First-principles data

optB86b-vdW gives cubic BaZrO3 (space group Pm-3m) a stiffness matrix element C33 of 315 GPa, a stiffness matrix element C44 of 86.6 GPa and a stiffness matrix element C66 of 86.6 GPa.

r²SCAN+rVV10, corrected for spin-orbit coupling gives tetragonal NdTe₂ (space group P4/nmm, No. 129) a ΔHf of -1.48 eV/atom.

Experiment gives ScF3 (Pm-3m) a = 4.01 Å (cubic, A-site-vacant perovskite). PBE predicts that ReO3-type ScF₃ has an a of 4.063 Å.

When Cd2GeO4 (Pnma) is measured, the volume is 13.54 Å³/atom (diffraction). PBE gives olivine-type Cd₂GeO₄ a volume of 14.3 Å³/atom.

Experiment gives TiB2 (P6/mmm) a = 3.029, c = 3.229 Å (AlB2 type). PBE+D3 gives AlB2-type TiB₂ (space group P6/mmm, No. 191) an a of 3.004 Å and a unit-cell parameter c of 3.181 Å.

In the lab, CsCl (Pm-3m) shows a = 4.11 Å (CsCl type). BEEF-vdW predicts that alpha-CsCl (space group Pm-3m) has an a of 4.276 Å.

G0W0@PBE predicts that orthorhombic Ca₂Ge (structure relaxed at the r²SCAN level) has a calculated band gap of 0.85 eV.

Experiment gives Be2B (Fm-3m) a volume of 8.49 Å³/atom (diffraction). revPBE+D3 predicts that antifluorite Be2B (space group Fm-3m) has a volume of 7.4 Å³/atom.

RPBE predicts that sylvanite (AuAgTe₄) has a ΔHf of -0.07 eV/atom.

As measured, Si (Fd-3m) has a smallest direct gap of 3.4 eV (diamond, approximate). HISS gives c-Si (structure relaxed at the r²SCAN level) a calculated minimum direct band gap of 3.70 eV.

HSEsol predicts that CoTiO3 (space group R-3) (remark: the highest polar mode's) has a νTO(Γ) of 709 cm^-1.

PBE gives zircon-type VEuO₄ a m_spin(Eu) of 6.03 μ_B.

When CdSe (F-43m) is measured, a = 6.05 Å (β (cubic)). HSE06+D3 gives sphalerite-type CdSe an a of 6.052 Å.

PBE+D3 predicts that MnP-type IrSi has a calculated band gap of 0.00 eV.

r²SCAN+D3 gives orthorhombic Rb₃Ti₃O₂₀P₅ (space group Pca2₁, No. 29) a volume of 13.7 Å³/atom.

As measured, TaLiO3 (R3c) has a = 5.153, c = 13.755 Å (rhombohedral). r²SCAN+rVV10 predicts that ferroelectric TaLiO₃ has an a of 5.116 Å and a unit-cell parameter c of 13.766 Å.